Experiment gives AuZr3 (Pm-3n) a volume of 20.64 Å³/atom (diffraction).
Task: estimate the PBEsol result for A15 AuZr3 (Pm-3n, No. 223).
Answer: volume 20.2 Å^3/atom

As measured, unstrained HfRh3 (Pm-3m) has a volume of 14.96 Å³/atom (diffraction).
Q: What does r2SCAN give for HfRh3 (Pm-3m) (-2.4% biaxial strain in the (001) plane)?
A: The volume is 14.6 Å^3/atom.

Measurements on SiB6 (Pm-3m) find a volume of 10.06 Å³/atom (diffraction).
Q: What does PET-MAD-S 1.6 (machine-learned potential) give for SiB6 (Pm-3m)?
A: The volume is 9.9 Å^3/atom.

Measurements on V3Si (Pm-3n) find a volume of 13.03 Å³/atom (diffraction).
Task: estimate the SevenNet-0 (machine-learned potential) result for A15 V3Si (Pm-3n).
Answer: volume 13.0 Å^3/atom